Simulation summary

Crystal	Symmetry	Case	Method	Remark	Result	experiment
Si	Fd-3m, cubic	substitutional Ge solute on the Si site at a coherent (111) twin boundary, q = 0, with respect to the same defect in the bulk	HSE06 on r2SCAN geometries (VASP)	not checked against measurements	site energy (1.2 Å from the fault's middle, in hexagonal stacking) -0.013 eV; site energy (2.0 Å from the fault's middle, in cubic stacking) 0.004 eV	-
β-Si3N4	P63/m	Si on N's site next to a vacancy of N, charge -1, spin 1/2, on the N site with 3 Si at a mean 1.74 Å and the N site with 3 Si at a mean 1.74 Å, about C1 symmetry, nucleus: Si with 3 N at 1.74 to 1.78 Å and 1 Si at 2.21 Å, 4.73 Å from the atom with the most spin	HSE06	this charge is never the stable one; the isotropic part lacks core polarization	principal ²⁹Si hyperfine value (smallest in size) -175 MHz; principal ²⁹Si hyperfine value (middle in size) -176 MHz; principal ²⁹Si hyperfine value (largest in size) -217 MHz	-
amorphous InGaZnO4	-	reaction Zn-O + H2O → Zn-OH + H-O of one molecule with one Zn-O bond, at one 1.98 Å bond picked as typical, with the attacked Zn bonded to 4 O, and the leaving O to 3 Zn and 1 In at angles of 86°, 109° and 114° to the bond	r2SCAN on r2SCAN+rVV10 geometries	the same calculation in r2SCAN+rVV10 missed its lab check on reaction energies; a learned potential made the glass; other bonds change too; the search is unsure in glasses with a metal; the molecule falls apart with no barrier; includes a lasting rearrangement of the glass	reaction energy (from the free gas and the empty glass, negative if favourable) 0.99 eV	-
gaseous ZrCp2Cl	-	name: chlorobis(cyclopentadienyl)zirconium	ωB97M-V//ωB97X-D3(BJ)	a ground state's spin is unsure	change in the anion's energy on relaxing from the neutral's geometry -0.09 eV	-
an isolated pair of neutral Cl and Zn atoms	-	lowest electronic state found, head-on collision, by centre-of-mass energy	scalar-relativistic ωB97M-V	not checked against measurements	distance of closest approach (at 1000 eV) 0.4984 Å; distance of closest approach (at 3000 eV) 0.331 Å	-
w-AlN	-	Al_N center, charge -1, spin 1/2, about Cs symmetry, nucleus: N with 4 Al at 1.86 to 1.91 Å, 3.15 Å from the atom with the most spin, mean of 2 alike	HSE06	the sign means little, as η is near 1	quadrupole coupling eQVzz/h of ¹⁴N 0.41 MHz; field-gradient asymmetry η 0.96	-
clean tungsten (110) surface	-	reaction [C2H3O2]* + AlMe2(OiPr) → Me* + [C2H3O2]AlMe(OiPr)* (AlMe2(OiPr) = isopropoxodimethylaluminium) at a full inhibitor layer of acetic acid (bound by AcOH → C2H3O2* + ½ H2; 7.4 per nm²), in-plane cell area 1.48 nm², pressure of the gas 10 Pa	transition-state theory on optB88-vdW//r2SCAN+rVV10	not checked against measurements; a higher saddle may lie on the way; from a constrained structure, not a true saddle; the product can fall back, so it assumes a further step that takes 1 s; with estimated vibrations	log10 of the net rate per site in s⁻¹, ignoring competing reactions (150 °C) -22.2; log10 of the net rate per site in s⁻¹, ignoring competing reactions (250 °C) -19.1; log10 of the net rate per site in s⁻¹, ignoring competing reactions (350 °C) -18.5	-
reaction NbH3Cp2(g) + 4/3 Si3H8(g) → NbSi2(s) + 2 cyclo[CH(SiH3)CHCHCHCH](g) + 23/6 H2(g)	-	-	r2SCAN+rVV10//rev-vdW-DF2	this method missed its lab check, putting depositions too far uphill	electronic reaction energy -0.80 eV; reaction free energy with each gas at 1 bar (200 °C) -2.82 eV; reaction free energy with each gas at 1 bar (300 °C) -3.21 eV; reaction free energy with each gas at 1 bar (400 °C) -3.59 eV	-
isolated neutral I–Hg diatomic system	-	ΔE = E_pair − ΣE_atom, lowest electronic state identified	scalar-relativistic LDA	not checked against measurements	interaction energy (1.5 Å apart) 40.31 eV; interaction energy (1.6 Å apart) 26.20 eV; interaction energy (1.8 Å apart) 10.52 eV; interaction energy (2 Å apart) 3.505 eV; interaction energy (2.2 Å apart) 0.462 eV; interaction energy (2.4 Å apart) -0.737 eV	-
SiCl4 adsorbed on chlorinated rutile TiO2(110), with 2.6 terminal Cl and 2.6 bridging Cl per nm²	-	coverage 0.87 per nm², intact	r2SCAN+rVV10	not checked against measurements; depends on the slab's thickness	adsorption energy (negative if bound) -0.55 eV	-
bond scission of adsorbed SiI2N(CH3)2 that gives N(CH3)2* and SiI2* on Si-terminated WSi2(112) with the tetragonal crystal structure	-	-	rev-vdW-DF2	not checked against measurements; a pose with a barely broken bond is lower	reaction energy (each species adsorbed separately) 0.01 eV	-
surface reaction CF2CO_ads → CFCO_ads + F_ads on single-crystal Ru(0001)	-	-	harmonic transition-state theory on RPBE//rev-vdW-DF2	-	log10 of the forward rate constant in s⁻¹ (200 °C) 8.9; log10 of the forward rate constant in s⁻¹ (300 °C) 9.7; log10 of the forward rate constant in s⁻¹ (400 °C) 10.2; log10 of the backward rate constant in s⁻¹ (300 °C, per site at unit coverages) 2.4; log10 of the reaction probability per collision from the gas (300 °C) 0.0	-
SiO2(101) surface (α-cristobalite) bearing 4.9 OH/nm² as single silanols	-	reaction O-MoCl4* + GeH4 → O-MoHCl3* + GeH3Cl (ligand swap with a co-reactant; following O-H* + MoCl5 → O-MoCl4* + HCl; the grafted Mo is bonded to one O of the surface), 1.63 nm² slab cell	r2SCAN+rVV10	-	length of the new Mo-H bond in the product 1.66 Å	-
L12 LuPt3	Pm-3m	-	RPBE	-	lattice constant a 4.115 Å	a = 4.027 Å (X-ray powder diffraction)
polar orthorhombic (Pca21) ZrO2 with Gd on 6.25% of the cation sites and compensating vacancies on 1.56% of the O sites	-	(111) film at +2% biaxial strain, one quasi-random Zr30Gd2O63 cell, single domain, axis 1 the long one and 3 along the polarization as counted from fluorite	LDA	not checked against measurements	elastic constant C11 301 GPa; elastic constant C22 381 GPa; elastic constant C33 377 GPa; elastic constant C23 128 GPa; elastic constant C13 95 GPa; elastic constant C12 128 GPa	-
gas-phase dissociation InMe2F⁻ → InMe2 + F⁻	-	-	ωB97M-V//ωB97X-D3(BJ)	not checked against measurements	dissociation energy at 0 K 2.52 eV	-